Formula & Symmetry & System & Method & Remark & Result & expt. \\
\hline
Ga2InAs2Sb & P3m1, No. 156 & V_Sb^{×}, 24-atom cell & DFT-LDA & - & DOS within ~0.4 eV of EF 0.116 states/eV per atom & - \\
TiWTa2Si4 & Pmm2, No. 25 & - & r2SCAN meta-GGA & - & DOS within ~0.4 eV of EF 0.444 states/eV per atom & - \\
MoTi3Si8 & C2, No. 5 & - & DFT (PBEsol) & - & DOS within ~0.4 eV of EF 0.422 states/eV per atom & - \\
CsOs2O6 & I41/amd & Rb substituting for Cs, 1 in 4 & DFT (PBEsol) & - & DOS within ~0.4 eV of EF 0.594 states/eV per atom & - \\
ordered Si0.5Ge0.125Sn0.375 & P2, No. 3 & - & DFT (PBE) & - & DOS within ~0.4 eV of EF 0.071 states/eV per atom & - \\
ordered Ta0.375Nb0.625N & Pm, No. 6 & V_N^{×} (site 2 of 4), 32-atom cell & r2SCAN meta-GGA & - & DOS within ~0.4 eV of EF 0.232 states/eV per atom & - \\
C15 ZrMo2 & Fd-3m & - & WC & - & DOS within ~0.4 eV of EF 0.643 states/eV per atom & - \\
Al2W3HfC2 & P3m1, No. 156 & Hg_Al (next to 6 Al and 6 W), 1 in 8 & DFT (PBE) & - & DOS within ~0.4 eV of EF 0.429 states/eV per atom & - \\
LiPd7 & Fm-3m & neutral Pd vacancy (next to 2 Li and 10 Pd), 32-atom cell & DFT (PBEsol) & doubtful & DOS within ~0.4 eV of EF 1.134 states/eV per atom & - \\
A15 Nb3Ge & - & Sb_Ge, 1 in 8 & DFT (PBEsol) & doubtful & DOS within ~0.4 eV of EF 0.960 states/eV per atom & - \\
A15 Ta3Sb & - & - & DFT (PBE) & - & DOS within ~0.4 eV of EF 0.471 states/eV per atom & - \\
NiPtSi & I-4m2, No. 119 & V_Ni^{×}, 24-atom cell & DFT (PBE) & - & DOS within ~0.4 eV of EF 0.444 states/eV per atom & - \\
Sn3SiGe4 & P-43m & - & PBE+SOC & - & DOS within ~0.4 eV of EF 0.058 states/eV per atom & - \\
rutile VO2 & - & F_O, 12.5% F & DFT (PBEsol) & - & DOS within ~0.4 eV of EF 0.482 states/eV per atom; spin polarization near EF 75.84 %; M_tot per cell 4.999 Bohr magnetons; highest spin magnetic moment among all atomic sites 1.028 Bohr magnetons & - \\
Zr2HfN3 & I4/mmm, No. 139 & Ta_Hf, 1 in 5 & r2SCAN meta-GGA & - & DOS within ~0.4 eV of EF 0.317 states/eV per atom & - \\
bcc In & - & - & WC & - & DOS within ~0.4 eV of EF 0.496 states/eV per atom; unscreened plasma energy averaged over polarisation directions 9.841 eV; (ρλ)_avg over directions 7.571 10⁻¹⁶ Ω m² & In (I4/mmm): plasma energy = 10.9 eV (unrestricted Drude plus two-Lorentz fit) \\
L12 AgAu3 & Pm-3m & Cu substituting for Ag, 1 in 8 & DFT-LDA & - & DOS within ~0.4 eV of EF 0.280 states/eV per atom & - \\
C14 Al2Zr & - & Al_Zr^{×}, 36-atom cell & SCAN & - & DOS within ~0.4 eV of EF 0.364 states/eV per atom & - \\
V2ZrHfH8 & R-3m, No. 166 & - & LAK & - & DOS within ~0.4 eV of EF 0.306 states/eV per atom; spin polarization near EF 24.51 % & - \\
Heusler Ni2MnSb & Fm-3m, No. 225 & Al_Ni, 1 in 16 & LAK & - & DOS within ~0.4 eV of EF 0.417 states/eV per atom; spin polarization near EF -14.43 %; M_tot per cell 34.53 Bohr magnetons; highest spin magnetic moment among all atomic sites 3.912 Bohr magnetons & - \\
Ta6CN2 & P-31m, No. 162 & S_N, 1 in 6 & DFT-LDA & - & DOS within ~0.4 eV of EF 0.365 states/eV per atom & - \\
1T-TiTe2 & P-3m1 & Bi substituting for Te, under -1.6% of biaxial strain in the (0001) plane, 12.5% Bi & DFT-LDA & - & DOS within ~0.4 eV of EF 0.543 states/eV per atom & - \\
Ti3MoSi4 & Pmmm & under -1.5% of biaxial strain in the (010) plane (on the ordered crystal's own axes) & optB86b-vdW & - & DOS within ~0.4 eV of EF 0.607 states/eV per atom & - \\
NbTiB2 & Amm2, No. 38 & V_Nb^{×}, 28-atom cell & LAK & - & DOS within ~0.4 eV of EF 0.406 states/eV per atom & - \\